- orthorhombic CaY2Ag3In3 intermetallic (Amm2): r2SCAN incompressibility 67 GPa
- tetragonal YbSe2 (ytterbium selenide) (P4/nmm): r2SCAN incompressibility 66 GPa
- triclinic Cs6Bi4O9 (cesium bismuth oxide) (P-1): r2SCAN incompressibility 21 GPa
- rutile GeO2 (P4_2/mnm): r2SCAN incompressibility 252 GPa [experimental value: bulk modulus 258 GPa (rutile, K' fixed at 7)]
- Ta3WMo (P-1): r2SCAN incompressibility 235 GPa
- C22H28K2O14 (P-1): r2SCAN+rVV10 incompressibility 22 GPa
- tetragonal Sc5Ni2Si (scandium nickel silicide) (I4/mcm): r2SCAN incompressibility 88 GPa
- hexagonal Ti6FeTe2 (titanium iron telluride) (P-62m): r2SCAN incompressibility 119 GPa
- tetragonal VSi2 (vanadium silicide) (I4/mmm): r2SCAN incompressibility 187 GPa [experimental value: VSi2 (P6222): bulk modulus 167.2 GPa (single crystal, Hill average of measured single-crystal elastic constants)]
- orthorhombic Cs2MnBr4 (cesium manganese bromide) (Pnma): r2SCAN+U+rVV10 incompressibility 13 GPa
- ScV4Ru5 (P4/mmm): r2SCAN incompressibility 224 GPa
- rhombohedral YPt4GaAl2 intermetallic (R-3m): r2SCAN incompressibility 149 GPa
- orthorhombic Ge1 Mn5 Si2 (Amm2): r2SCAN incompressibility 141 GPa
- cubic FeRuIrAl intermetallic (F-43m): r2SCAN incompressibility 246 GPa
- orthorhombic K2GdF5 (potassium gadolinium fluoride) (Pnma): r2SCAN incompressibility 40 GPa
- orthorhombic DyNiSn intermetallic (Pnma): r2SCAN incompressibility 99 GPa
- orthorhombic Ag2 O4 Se1 (Fddd): r2SCAN incompressibility 63 GPa
- monoclinic CaPtInSn intermetallic (C2/m): r2SCAN incompressibility 77 GPa
- Sr8Sb5I (I-4): r2SCAN+rVV10 incompressibility 34 GPa
- monoclinic ordered ZrTe0.5Se1.5 (C2/m): r2SCAN+rVV10 incompressibility 30 GPa
- half-Heusler HfIrSb: r2SCAN incompressibility 169 GPa
- monoclinic Ge1 S3 Si2 Y6 (C2/m): r2SCAN incompressibility 75 GPa
- CaYB12 (P4/mmm): r2SCAN incompressibility 168 GPa
- trigonal Ti2Co3In intermetallic (P-3m1): r2SCAN incompressibility 159 GPa